Calculated properties

| Crystal | Space group | System | Theory | Remark | Result | measured |
|---|---|---|---|---|---|---|
| cubic WCu | Pm-3m, #221 | - | DFT (PBE) | - | E_f 0.6 eV atom⁻¹ | - |
| BaSrHf2O6 | P4/mmm | - | LAK | - | calculated energy gap 4.4 eV | - |
| trigonal Cu₂PbGeO₄ | P-3m1, #164 | at 4 GPa | PET-OMAD-S (machine-learned potential) | - | atomic volume 14 Å³ per atom | - |
| tetragonal KCoF₃ (potassium cobalt fluoride) | P4/mmm, #123 | at 1.5 GPa | DFT (PBEsol) | - | net magnetization 0.0 μB/atom | - |
| tetragonal NaLaCrO₄ | P4/nmm, #129 | - | PBE+U | - | atomic volume 13 Å³ per atom | - |
| hexagonal-diamond Ge | P63/mmc | +3% uniaxial strain along [11-20], other dimensions held | PET-OMAD-S (machine-learned potential) | - | min. optical phonon freq. at Γ (imag. as negative) 56.02 1/cm | - |
| orthorhombic ordered Si₀.₅Ge₀.₅ | Iba2, #45 | - | rSCAN | - | calculated energy gap 0.0 eV | Si0.5Ge0.5 (alloy, amorphous): optical gap = 1.45 eV (film, hydrogenated a-Si,Ge:H, about 50 at.% Ge, glow discharge, Tauc plot) |
| trigonal ZrSiC₂ | P3m1, #156 | -2% biaxial strain in the (0001) plane | DFT (PBE) | - | atomic volume 13 Å³ per atom | - |
| rhombohedral GaAlO₃ | R3c, #161 | +1% biaxial strain in the (0001) plane, other dimensions held | DFT (PBEsol) | - | calculated energy gap 3.9 eV | GaAlO3 (alloy, R-3c): band gap = 6.45 eV (film, XPS energy-loss onset) |
| rhombohedral ordered AlAs₀.₅Sb₀.₅ | R3m, #160 | +1.6% biaxial strain in the (0001) plane | DFT (r2SCAN) | doubtful: it includes the strain energy of another functional's geometry | ΔE vs. the undeformed cell 11.87 meV per atom | - |
| Li2IrGa | F-43m | - | SevenNet-l3i5 (machine-learned potential) | without LO-TO splitting | highest-frequency Γ mode without LO–TO splitting 420 1/cm | - |
| orthorhombic FePtNi₂ | Pmmm, #47 | +0.8% biaxial strain in the (001) plane | EAM (force field) | - | atomic volume 12 Å³ per atom | - |
| In2GaAlP4 | I-4 | - | DFT (PBEsol) | - | E_f -0.3 eV atom⁻¹ | - |
| In3GaP4 | R3m | +2% uniaxial strain along [0001] | DFT (PBE) | - | ΔE vs. the undeformed cell 3.284 meV per atom; uniaxial normal stress (compression negative) 2.170 GPa | - |
| monoclinic ZrO2 | P21/c | - | PW91+U | - | electron effective mass m* 1.67 mₑ | - |
| monoclinic SnWSe₄ | P2/m, #10 | - | DFT-LDA | doubtful: it includes the strain energy of another functional's geometry | E_f -0.3 eV atom⁻¹ | - |